Computed values

trigonal Hf₂ZrCN₂ in P3m1, No. 156, +3% uniaxial strain parallel to [112̄0]
functional: DFT-r2SCAN
mean atomic volume: 12.3 Å³ per atom

cubic CdO in F4̄3m, No. 216
functional: DFT-r2SCAN
remark: without LO-TO splitting
highest Γ-point phonon frequency: 343 cm-1
expt.: CdO (rocksalt, Fm-3m): highest zone-centre phonon = 262 cm⁻¹ (infrared measurements)

MgS in F-43m
functional: DFT-HSE06
theoretical band-gap energy: 4.57 eV

perovskite YRuO₃, +2.4% equibiaxial strain in (010), other strain components zero
functional: DFT-PBEsol
remark: without LO-TO splitting
highest Γ-point phonon frequency: 562 cm-1

tetragonal Ta₂Pd in P4/nmm, No. 129
functional: MACE-MPA-0 (machine-learned potential)
mean atomic volume: 17.0 Å³ per atom

TiTa2Al2 in P4/mbm
functional: DFT-PBEsol
density of states within about 0.2 eV of the Fermi energy: 0.669 states/eV per atom
shear modulus (VRH average): 104.2 GPa
polycrystalline Young's modulus (Hill): 257.2 GPa
second-order elastic constant C11: 285.1 GPa
second-order elastic constant C12: 72.25 GPa
second-order elastic constant C13: 125.7 GPa

tetragonal LaMo₂Si₂C in P4/mmm, No. 123
functional: PET-OMAD-S (machine-learned potential)
second-order elastic constant C44: 79.53 GPa
VRH Poisson's ratio: 0.263
longitudinal wave velocity of the polycrystalline aggregate: 6.368 km s⁻¹
polycrystalline shear wave velocity: 3.614 km s⁻¹
θD from elastic constants: 474.7 K

orthorhombic CsCuSe in Cmcm, No. 63, [100] axis strained by +2.4%, remaining dimensions unchanged
functional: MACE-MPA-0+D3(BJ) (machine-learned potential)
strain energy per atom: 1.433 meV/atom
tension-positive uniaxial stress: 0.520 GPa

rhombohedral Sn₄SSeTe₂ in R3m, No. 160, under biaxial strain of +2.4% in the (112̄0) plane
functional: DFT-PBEsol
remark: doubtful: the cells may differ in a second way, such as a distortion that only some of them made, so their differences needn't come from the stated change
strain energy per atom: 7.127 meV/atom

trigonal VMoP₂ in P3̄m1, No. 164
functional: DFT-r2SCAN
lattice constant a: 3.174 angstrom
lattice parameter c: 6.329 angstrom
ρ_calc: 6.281 g/cm3
⟨dNN⟩: 2.403 angstrom

monoclinic Cu₄SnGeS₆ in Cm, No. 8
functional: PET-OMat-S (machine-learned potential)
remark: without LO-TO splitting
highest Γ-point phonon frequency: 355 cm-1

tetragonal Ti₃TaIn₂ in P4/mmm, No. 123, pressurized to 10 GPa
functional: DFT-r2SCAN
lattice constant a: 3.243 angstrom
lattice parameter c: 9.820 angstrom
ρ_calc: 8.910 g/cm3
⟨dNN⟩: 2.796 angstrom
distance from tantalum to the closest atom in its first coordination shell: 2.734 angstrom
longest Ta–neighbour distance in the first coordination sphere: 2.734 angstrom

monoclinic NbS₂ in Cm, No. 8
functional: r²SCAN+D3(BJ)
density of states within about 0.4 eV of the Fermi energy: 0.696 states/eV per atom
largest normal-mode wavenumber at the simulation cell's Brillouin-zone center: 393.8 cm-1

orthorhombic Pt₃SiGe in Cmcm, No. 63
functional: r²SCAN-L
remark: doubtful: it includes the strain energy of another functional's geometry
formation enthalpy: -0.47 eV per atom

orthorhombic Cu₂SnS₃ in Imm2, No. 44, +2% equibiaxial strain in (001), other strain components zero
functional: DFT-PBEsol
remark: without LO-TO splitting
highest Γ-point phonon frequency: 321 cm-1

rhombohedral PbCaS₂ in R3̄m, No. 166
functional: TM
effective mass of electrons: 0.29 m_e